With DFT-PBEsol, we obtain for cubic ordered SrTe₀.₂₅S₀.₇₅ (No. 221) an incompressibility of 47 GPa. With DFT-PBEsol, we obtain for tetragonal PdS (No. 131) an incompressibility of 115 GPa. Calculations on tetragonal YScNi₂Bi₂ (No. 115) with PET-OMAD-S (machine-learned potential) yield an incompressibility of 88 GPa. Calculations on trigonal Hf₂TaC₂N (No. 164) with DFT (r2SCAN) yield an incompressibility of 283 GPa. With PET-OMAD-S (machine-learned potential), we obtain for Cu (pressurized to 3 GPa) an incompressibility of 166 GPa. When Cu (fcc, Fm-3m) at ambient pressure is measured, the bulk modulus is 140 GPa. Calculations on cubic LiAg₇ (No. 225) with MACE-MPA-0 (machine-learned potential) yield an incompressibility of 73 GPa. Calculations on rhombohedral CdGeN₂ (No. 166) with PET-MAD-S 1.6 (machine-learned potential) yield an incompressibility of 197 GPa. Calculations on cubic ZrC with DFT-PBEsol yield an incompressibility of 237 GPa. In the lab, it shows a bulk modulus of 214.2 GPa (NaCl type (B1), 298 K, sample density 6.118 g/cm3). With DFT-PBEsol, we obtain for Al an incompressibility of 82 GPa. Measurements on it find a bulk modulus of 75.5 GPa (293 K). With DFT-PBEsol, we obtain for cubic ZrTa₃C₄ (No. 221) an incompressibility of 317 GPa. Calculations on cubic NbV (No. 221) with DFT-PBEsol yield an incompressibility of 187 GPa. In experiments on NbV (alloy, Im-3m), the bulk modulus is 153.8 GPa (from elastic constants measured by in-situ neutron diffraction). With DFT-PBEsol, we obtain for orthorhombic SrPb (No. 63) an incompressibility of 31 GPa. Calculations on cubic ordered InSb₀.₇₅As₀.₂₅ (No. 215) with PET-OMAD-S (machine-learned potential) yield an incompressibility of 43 GPa. Calculations on trigonal CaGaSnH (No. 156) with DFT-PBEsol yield an incompressibility of 47 GPa. Calculations on antifluorite Li₂S (No. 225) with DFT-PBEsol yield an incompressibility of 43 GPa. Experiment gives it a bulk modulus of 41 GPa. Calculations on cubic MgAgSn (No. 216) with DFT-PBEsol yield an incompressibility of 65 GPa. With PET-OMat-S (machine-learned potential), we obtain for tetragonal LiBeSb (No. 129) an incompressibility of 38 GPa. With rev-vdW-DF2, we obtain for hexagonal SiC (No. 187) (-0.5% biaxial strain parallel to (0001)) an incompressibility of 98 GPa. When unstrained SiC (cubic, F-43m) is measured, the bulk modulus is 225 GPa. With PET-OMat-S (machine-learned potential), we obtain for hexagonal LaAuGa (No. 194) an incompressibility of 66 GPa. With DFT-PBEsol, we obtain for cubic K₂S (No. 225) an incompressibility of 21 GPa. With PET-OMat-S (machine-learned potential), we obtain for W2VN3 (P-6m2) an incompressibility of 337 GPa. Calculations on 2H-AgInO₂ (No. 194) with DFT-PBEsol yield an incompressibility of 124 GPa. Calculations on zinc-blende ZnS (No. 216) (pressurized to 2.5 GPa) with PET-OMAD-S (machine-learned potential) yield an incompressibility of 87 GPa. In the lab, ZnS (sphalerite, F-43m) at ambient pressure shows a bulk modulus of 76.9 GPa. With PET-OMAD-S (machine-learned potential), we obtain for hexagonal NaSnAs (No. 186) an incompressibility of 28 GPa.